Computed values

When a S substitutional on Cl (S(Cl)) in cesium silver antimony chloride (Cs₂AgSbCl₆) (space group I4/mmm) (1/18 substitution) is calculated with r²SCAN, the theoretical widest gap near the Fermi level is 1.365 eV and the theoretical gap between filled and empty levels is 0.000 eV.
When rock salt sodium chloride (space group Fm3̄m) is calculated with HSE06@PBE, the theoretical widest gap near the Fermi level is 6.493 eV and the theoretical gap between filled and empty levels is 6.493 eV. Experimentally, it has a band gap of 8.97 eV.
When an Al substitutional on Si (Al(Si)) (site 1 of 4) in SnSi₄Ge₅ (space group Cm) (1/12 substitution) is calculated with PBEsol, the theoretical widest gap near the Fermi level is 0.230 eV and the theoretical gap between filled and empty levels is 0.000 eV.
We ran PBE+D3(BJ) on neutral Si on the Sn site (Si(Sn)) (4-fold site) in Sn₂GeSiO₈ (space group I4̄) (24-site supercell) and found that its theoretical widest gap near the Fermi level is 1.345 eV and its theoretical gap between filled and empty levels is 1.345 eV.
We ran PBE on a neutral In monovacancy (V(In)) (site 2 of 2) in In₂YAlN₄ (space group P3m1) (biaxially strained by +1.5% in the (0001) plane (ordered-cell indices), supercell of 32 atoms) and found that its theoretical widest gap near the Fermi level is 0.310 eV and its theoretical gap between filled and empty levels is 0.194 eV.
We ran LDA on a P substitutional on S (P(S)) (3-fold site) in a sheet of bismuth sulfide (Bi₂S₃) (8.33% P-doped) and found that its theoretical widest gap near the Fermi level is 0.791 eV and its theoretical gap between filled and empty levels is 0.000 eV.
When a neutral O monovacancy (V(O)) (3-fold site) in SnSiO₄ (space group P4̄2₁m) (24-site supercell) is calculated with HSEsol, the theoretical widest gap near the Fermi level is 3.026 eV and the theoretical gap between filled and empty levels is 3.026 eV.
When a neutral O vacancy (site 1 of 6) in La2LuScO6 (space group Pm) (30-atom cell) is calculated with HSEsol, the theoretical widest gap near the Fermi level is 3.319 eV and the theoretical gap between filled and empty levels is 1.387 eV.
When Ga₄Al₁₂SiN₁₅ (space group R3m) is calculated with PBEsol, the theoretical widest gap near the Fermi level is 1.225 eV and the theoretical gap between filled and empty levels is 0.000 eV.
We ran r²SCAN on a Mg substitutional on In (Mg(In)) in GaInN₂ (space group R3̄m) (1/7 substitution) and found that its theoretical widest gap near the Fermi level is 1.351 eV and its theoretical gap between filled and empty levels is 0.000 eV. When In0.5Ga0.5N (alloy, wurtzite, P63mc) is measured, the band gap is 1.75 eV (film, 295 K, optical absorption).
We ran PBE on rutile SnO2 (space group P42/mnm) and found that its theoretical widest gap near the Fermi level is 0.680 eV and its theoretical gap between filled and empty levels is 0.680 eV. In experiments on it, the band gap is 3.62 eV (rutile, 298 K).
When CdZn₃O₄ (space group Pm) (ε_biaxial = -1.5%, strain plane (001) in the ordered-cell basis) is calculated with AM05, the theoretical widest gap near the Fermi level is 0.329 eV and the theoretical gap between filled and empty levels is 0.329 eV. Experiment gives CdZn3O4 (alloy, P63mc) a band gap of 2.46 eV (film, near-band-edge luminescence).